TiWC2 (R-3m); linear response in PBEsol; electron-phonon coupling parameter λ_el-ph: 0.81
rhombohedral NaZrS2 (R-3m, No. 166); r²SCAN; optical transmission window width above the lowest-energy plasmon: 0.79 eV; spectral bandwidth of optical hyperbolicity: 1.18 eV; chroma: 25; L* value: 42; a* (redness/greenness): 1; b*: -25
γ-Si3N4, gap: HSE06, wavelength: 589, thickness: 500; r2SCAN with independent particles and HSE06's gap, at long wavelengths; index of refraction n(λ → ∞) at the independent-particle level: 2.16; long-wavelength birefringence in the independent-particle approximation: 0.000; vs experimental value: Si3N4 (amorphous): refractive index = 2 (at 1060 nm, 298 K)
hexagonal RbCl3 (P6_3/mmc, No. 194); HSE; calculated band gap: 3.01 eV
cubic LiScIrSn (F-43m, No. 216); r²SCAN; density ρ: 8.98 g/cm³; decomposition energy (negative if stable): -15 meV per atom; cohesive energy: 4.78 eV/atom; DOS at E_F: 0.64 per eV per atom
tetragonal LiScS2 (I4_1/amd, No. 141); r²SCAN; average volume per atom: 17.8 A^3/atom
cubic OsIr7Al8 (Pm-3m, No. 221); r²SCAN; density ρ: 13.59 g/cm³; decomposition energy (negative if stable): -5 meV per atom; cohesive energy: 6.43 eV/atom; DOS at E_F: 0.10 per eV per atom
chalcopyrite CuAlS2; r²SCAN; density ρ: 3.50 g/cm³; decomposition energy (negative if stable): -62 meV per atom; cohesive energy: 4.32 eV/atom; vs experimental value: density = 3.47 g/cm³ (chalcopyrite)
marcasite-type RuP2 (Pnnm); r2SCAN+rVV10; average volume per atom: 14.5 A^3/atom; vs experimental value: volume = 14.42 Å³/atom (diffraction)
trigonal Cs2HfI6 (P-3m1, No. 164); r2SCAN+rVV10, averaged at 300 K; average effective mass of holes: 1.42 m₀
Nb6PdSn (Pm-3); LDA; average volume per atom: 17.1 A^3/atom
rhombohedral BaTiO3 (R3m, No. 160), temperature: 300, grain: 20; r²SCAN; r2SCAN-BTE phonon thermal conductivity at 300 K, maximised over all directions: 7.32 W m-1 K-1; minimum over directions of the lattice thermal conductivity κ_l at 300 K from r2SCAN Boltzmann transport: 7.22 W m-1 K-1; lattice thermal conductivity anisotropy ratio κ_max/κ_min at 300 K (BTE, r2SCAN): 1.01; average LTC at 300 K excluding isotope scattering, from r2SCAN Boltzmann transport calculations: 7.32 W m-1 K-1; mean phonon Γ/ω at 300 K (r2SCAN BTE): 2.5 %; fraction of the phonon thermal conductivity carried by interband tunneling at 300 K (r2SCAN BTE): 5 %
orthorhombic Cs3AgGe4 (Pmmn, No. 59); r²SCAN; magnetic moment per atom: 0.00 μ_B/atom
θ-Al2O3 (C2/m, No. 12); r²SCAN; density ρ: 3.62 g/cm³; decomposition energy (negative if stable): 20 meV per atom; cohesive energy: 6.43 eV/atom; vs experimental value: density = 3.69 g/cm³ (θ); Al2O3 (phase not stated): cohesive energy = 734.05 kcal/mol (enthalpy of atomisation at 298.15 K)
ferroelectric CsH2PO4; HSE; calculated smallest valence-to-conduction band separation at the same k-point: 7.16 eV
orthorhombic NaAlF4 (Pnc2, No. 30); HSE; calculated smallest valence-to-conduction band separation at the same k-point: 9.29 eV
monoclinic Cs3SrCl5 (Cm, No. 8); GGA-PBEsol; density ρ: 3.45 g/cm³
Lu2RuZn (Fm-3m); r²SCAN; room-temperature resistivity: 15.9 μΩ cm
triclinic CaCd(SeCN)4 (P-1, No. 2), gap: HSE06, wavelength: 589, thickness: 500; r²SCAN; calculated Kane energy at the minimum direct band gap: 0.12 eV
rhombohedral YAuO2 (R-3m, No. 166); HSE; electronic part of the relative permittivity (ε_el): 4.73; minimum optical phonon frequency at q = 0: 100 cm^-1; max. Gamma-point phonon frequency (incl. LO/TO splitting): 684 cm^-1
orthorhombic Li2PtO2 (Immm, No. 71), temperature: 300, grain: 20; r²SCAN; r2SCAN-BTE phonon thermal conductivity at 300 K, maximised over all directions: 25.94 W m-1 K-1; minimum over directions of the lattice thermal conductivity κ_l at 300 K from r2SCAN Boltzmann transport: 7.11 W m-1 K-1; lattice thermal conductivity anisotropy ratio κ_max/κ_min at 300 K (BTE, r2SCAN): 3.65; average LTC at 300 K excluding isotope scattering, from r2SCAN Boltzmann transport calculations: 14.23 W m-1 K-1; mean phonon Γ/ω at 300 K (r2SCAN BTE): 3.7 %; r2SCAN BTE mean free path Λ_50 at 50% thermal conductivity accumulation at 300 K: 28.7 nm
tetragonal HfO(C4O4) (P4/m, No. 83); r2SCAN+rVV10; magnetic moment per atom: 0.00 μ_B/atom
monoclinic CsTlO2 (C2/m, No. 12); r²SCAN; magnetic moment per atom: 0.00 μ_B/atom
tetragonal BaZnF4 (I4_1/a, No. 88); r²SCAN; density ρ: 4.64 g/cm³; decomposition energy (negative if stable): 47 meV per atom; cohesive energy: 4.53 eV/atom